First-principles data

compound & space group & theory & computed smallest direct gap [eV] & hole mass (harmonic mean over directions) [m_e] & expt. \\
\hline
InSbSe3 & P3m1 & HSE06+D3(BJ) & 0.893 & 0.526 & InSbSe3 (Pnma): band gap = 0.92 eV (optical measurement) \\